ilmenite-type MgGeO3 was studied in rigid-ion Morse (force field), where its mean atomic volume equals 10 Å³/atom. Experiment gives it a volume of 9.67 Å³/atom (diffraction). Within rSCAN, AlSb (R-3m) (at 2 GPa) is found to have a mean atomic volume of 22 Å³/atom. In the lab, AlSb (F-43m) at ambient pressure shows a volume of 28.86 Å³/atom (diffraction). half-Heusler ScPdSb (+0.75% biaxial strain in the (110) plane) was studied in GGA-PBEsol, where its mean atomic volume equals 21 Å³/atom. Within GGA-PBE, MnCoP (Pnma) is found to have a mean atomic volume of 11 Å³/atom. As measured, it has a volume of 11.64 Å³/atom (diffraction). Within BKS (force field), beta-quartz SiO2 (+1.5% uniaxial strain along [1-100]) is found to have a mean atomic volume of 14 Å³/atom. As measured, unstrained SiO2 (P6222) has a volume of 13.23 Å³/atom (diffraction). ordered Sc0.5Ga0.5N (C2) was studied in PET-MAD-S 1.6 (machine-learned potential), where its mean atomic volume equals 10 Å³/atom. BaSrZrPbO6 (F-43m) was studied in GGA-PBEsol, where its mean atomic volume equals 15 Å³/atom. Within rev-vdW-DF2, ordered In0.5Sc0.5N (R3m) is found to have a mean atomic volume of 15 Å³/atom.